With r²SCAN, we obtain for Cu<sub>2</sub>MgGeSe<sub>4</sub> in Pc, no. 7 an ion-clamped dielectric constant (r²SCAN) of 9.05.
Calculations on CsBOS in R3m, no. 160 with r²SCAN yield an ion-clamped dielectric constant (r²SCAN) of 2.86.
Calculations on beta-Mg3As2 in P-3m1 with r²SCAN yield an ion-clamped dielectric constant (r²SCAN) of 8.89.
With r²SCAN, we obtain for ScSI in Pmmn an ion-clamped dielectric constant (r²SCAN) of 5.83.
With r²SCAN, we obtain for RbBSe<sub>2</sub> in C2/c, no. 15 an ion-clamped dielectric constant (r²SCAN) of 4.05.
Calculations on CsTaWO<sub>6</sub> in Ima2, no. 46 with r²SCAN yield an ion-clamped dielectric constant (r²SCAN) of 4.55.
With r²SCAN, we obtain for chalcopyrite MgSiP2 in I-42d an ion-clamped dielectric constant (r²SCAN) of 7.72. As measured, it has an electronic permittivity of 7.423 (single crystal, in the basal plane, ellipsometry).
Calculations on Li2CaZrSe4 in C2 with r²SCAN yield an ion-clamped dielectric constant (r²SCAN) of 6.72.
Calculations on CsNaB<sub>2</sub>Se<sub>6</sub> in P1, no. 1 with r²SCAN yield an ion-clamped dielectric constant (r²SCAN) of 4.65.
With r²SCAN, we obtain for β-GaS in P63/mmc an ion-clamped dielectric constant (r²SCAN) of 5.83. In the lab, it shows an electronic permittivity of 6.7 (hexagonal, in the basal plane).
With r²SCAN, we obtain for GeMoN<sub>2</sub>S in P3m1, no. 156 an ion-clamped dielectric constant (r²SCAN) of 9.00.
With r²SCAN, we obtain for BiGaO<sub>3</sub> in Pc, no. 7 an ion-clamped dielectric constant (r²SCAN) of 4.29.
With r²SCAN, we obtain for strontium nitride hydride (Sr<sub>2</sub>NH) in R-3m, no. 166 an ion-clamped dielectric constant (r²SCAN) of 5.08.
Calculations on TlSbO<sub>3</sub> in P-31c, no. 163 with r²SCAN yield an ion-clamped dielectric constant (r²SCAN) of 4.24.
Calculations on TiSnF<sub>6</sub> in R-3, no. 148 with r²SCAN yield an ion-clamped dielectric constant (r²SCAN) of 3.24.
Calculations on CsSiPTe in Cc, no. 9 with r²SCAN yield an ion-clamped dielectric constant (r²SCAN) of 5.17.